Computed values

formula; space group; case; theory; remark; result; experiment
As1 Bi4 Cl1 Te4; No. 12; 2D sheet, thickness 1 layer; PBE+D3(BJ); -; "mean NN distance 3.023 Å; separation of the outermost nuclei along the surface normal 7.304 Å; unit-cell edge length a 4.266 Å; unit cell dimension b 7.398 Å"; -
Ga3 O6 Sc1; No. 146; neutral Ga vacancy defect (Vac_Ga) (site 3 of 3), relative to the pure elements, supercell of 40 atoms; PBEsol; doubtful: it includes the strain energy of another functional's geometry; defect formation enthalpy ΔH_f 9.50 eV; -
body-centered cubic columbium; -; (111) face, 4.8-Å-thick slab; PET-OMAD-S (machine-learned potential); -; specific surface energy 2.56 J/m2; Nb (Im-3m): mean surface energy = 2.1 J/m² (high temperature, near melting point)
Pd1 Pt1 Si2; No. 11; (010) face, 5.4-Å-thick slab; PBE; -; specific surface energy 1.35 J/m2; -
elemental iron (Fe); -; (111) slab, approximately 8 Å thick, with Ag on the outermost Fe sites; PW91; -; work function 4.20 eV; -
ordered Sc₀.₂₅Al₀.₇₅N; No. 8; -; PBEsol; -; shortest interatomic distance d_min 1.863 Å; -
CsCl-type IrAl; -; (110) face, 8.4-Å-thick slab; MACE-MPA-0 (machine-learned potential); -; specific surface energy 1.90 J/m2; -
Al1 La1 O6 Y2; No. 146; -; MACE-MPA-0+D3(BJ) (machine-learned potential); -; "modulus of rigidity (Hill average) 53.81 GPa; aggregate Young's modulus Y (VRH) 143.5 GPa; C11 252.7 GPa; C12 134.3 GPa; C13 96.43 GPa; C33 173.2 GPa"; -
ordered W₀.₇₅Mo₀.₂₅Se₁.₅Te₀.₅; No. 156; -; PBE+D3(BJ); -; "unit-cell edge length a 3.334 Å; c-axis length 26.04 Å"; -
ordered ReSi₀.₅Ge₀.₅; No. 4; (100) face, 9.6-Å-thick slab; PBE; -; near-Fermi-level density of states (DOS, window half-width ≈ 0.2 eV) 0.672 states/eV per atom; -
Al1 Cr3 Ga1 Mn1; No. 99; (110) face, 8.2-Å-thick slab; LDA; doubtful: it includes the strain energy of another functional's geometry; specific surface energy 2.49 J/m2; -
rutile vanadium(IV) oxide; No. 136; neutral Li in an interstitial position (Liᵢ), cell size N_atoms = 24; HSE06; -; "total spin moment per cell 9 μB; maximum local spin moment 0.963 μB"; -
Mo3WTe8; -; sheet; revPBE; doubtful: it includes the strain energy of another functional's geometry; enthalpy of formation -0.23 eV atom⁻¹; -
molybdenum monophosphide (MoP); No. 187; (112̄0) face, 9.7-Å-thick slab; LDA; -; work function 4.98 eV; -
Ga4 N3 P1; No. 215; Se dopant on a P site (Se_P), on 1 of 4 sublattice sites; r2SCAN; doubtful: it includes the strain energy of another functional's geometry; ΔE_sub 0.03 eV; -
α-quartz silicon(IV) oxide; No. 154; -; PBEsol; -; theoretical minimum direct band gap 5.936 eV; SiO2 (P42/mnm): optical gap = 8.75 eV (single crystal, 290 K, optical absorption threshold)
CsCl-type HfCo; -; (110) face, 13.4-Å-thick slab; PBE; -; net spin moment 0.22 μB/atom; -
Ga4AlAs5; Imm2; (100) surface, 8.1 Å film; r2SCAN+D3(BJ); -; ionization potential 5.33 eV; -
Al1 As1 Ga1 N1; No. 156; neutral N vacancy defect (Vac_N), cell size N_atoms = 36; r2SCAN; -; "average outward displacement of the defect's nearest neighbors -0.119 Å; maximum displacement of a host atom from its unrelaxed position 0.805 Å"; -
indium(II) telluride (InTe); -; Zn dopant on an In site (Zn_In) in a sheet, on 1 of 18 sublattice sites; LDA; doubtful: a missing or small moment may come from starting with too little spin, or none; "total spin moment per cell 0.000 μB; maximum local spin moment 0.000 μB"; -
ordered In₀.₇₅Ga₀.₂₅N; No. 215; Hf dopant on an In site (Hf_In), on 1 of 12 sublattice sites; PBEsol; -; "unit-cell edge length a 4.863 Å; average of the 4 shortest interatomic distances from the doping site 2.062 Å; atomic volume change ΔΩ/Ω_0 0.390 %"; -
Ca6 O2 Pb1 Sn1; No. 225; -; r2SCAN; -; volume 22.7 Å3/atom; -
ordered Ga₀.₄Al₀.₆; No. 12; Zn dopant on a Ga site (Zn_Ga), on 1 of 12 sublattice sites; SevenNet-0 (machine-learned potential); -; ΔE_sub 0.03 eV; -
ordered GeS₀.₅Se₀.₅; No. 11; 2D sheet, layer count 3; rev-vdW-DF2; -; energy of cleavage 0.51 J/m2; -
ordered Ta₀.₅Nb₀.₅P; No. 8; -; LDA; -; volume 15.2 Å3/atom; -
Cd3 Nb2 P4; No. 215; -; LAK; -; theoretical band-gap energy 0.00 eV; -
Zn2SSe; P-4m2; Cl substituting for S, 1 in 8; r2SCAN; doubtful; ΔE_sub 1.79 eV; -
ordered Sn₀.₂₅Ge₀.₂₅Si₀.₅O₂; No. 5; -; PBEsol; -; "orientationally averaged effective hole mass (harmonic average) 3.395 m_0; modulus of rigidity (Hill average) 21.52 GPa; aggregate Young's modulus Y (VRH) 42.32 GPa; maximum zone-centre phonon frequency ω_max of the modelled cell 1073 cm^-1; enthalpy of mixing ΔH_mix from the C2221 end members GeSiO₄ and SnSiO₄ 0.717 meV/atom; ν_VRH -0.017"; -
ordered W₀.₅Mo₀.₅; No. 123; (110) face, 4.5-Å-thick slab; WC; -; work function 4.37 eV; -
ε-FeSi; P213; (001) surface, 4.4 Å film; HSE06; doubtful; work function 4.07 eV; -
Hf2SeS3; -; sheet; TPSS; -; ionization potential 6.13 eV; -
ilmenite-type nickel titanium oxide; -; (0001) face, 4.6-Å-thick slab; PBE; -; CBM depth below vacuum 2.23 eV; -